With HSE06, we obtain for monoclinic POI3 (space group C2) a calculated band gap of 2.02 eV. With PBE, we obtain for tetragonal Ta5Co3 (space group I4/mcm) a calculated band gap of 0.00 eV. With r²SCAN, we obtain for Li5Cu10Al2Si3 (space group I4/mmm) a calculated band gap of 0.00 eV. With r²SCAN, we obtain for rhombohedral bismuth ferrite (space group R3c) a calculated band gap of 1.93 eV. Calculations on tetragonal Cs2Ag2HfTe4 (space group P4_2/mcm) with PBE yield a calculated band gap of 1.61 eV. With r²SCAN, we obtain for orthorhombic Cs2PdAuO4 (space group Amm2) a calculated band gap of 0.00 eV. With HSE06, we obtain for tetragonal CsSr2Br4Cl (space group I4/mcm) a calculated band gap of 5.96 eV. Calculations on rhombohedral UMo8 (space group R-3) with PBE yield a calculated band gap of 0.00 eV. Calculations on Ca2TiF6 (space group Immm) with r²SCAN yield a calculated band gap of 1.89 eV. With HSE06, we obtain for tetragonal NaLiS (space group P4/nmm) a calculated band gap of 4.21 eV. With HSE06, we obtain for rhombohedral calcium nitride chloride (space group R-3m) a calculated band gap of 3.50 eV. With HSE06, we obtain for cubic cesium potassium antimonide (space group Fm-3m) a calculated band gap of 1.62 eV. Measurements on it find a band gap of 1.0 eV (cubic, p-type photocathode). Calculations on tetragonal LiYbAs (space group P4/nmm) with r²SCAN yield a calculated band gap of 0.00 eV. Calculations on hexagonal perovskite Ba5Ta4O15 with DD-r²SCANH with spin-orbit coupling yield a calculated band gap of 5.37 eV. Measurements on it find a band gap of 3.98 eV (powder, UV-vis diffuse reflectance). With r²SCAN+rVV10, we obtain for K5Cu3Cl9 (space group I4mm) a calculated band gap of 0.14 eV. Calculations on orthorhombic calcium ferrate(IV) (space group Imma) with r²SCAN+U yield a calculated band gap of 0.00 eV.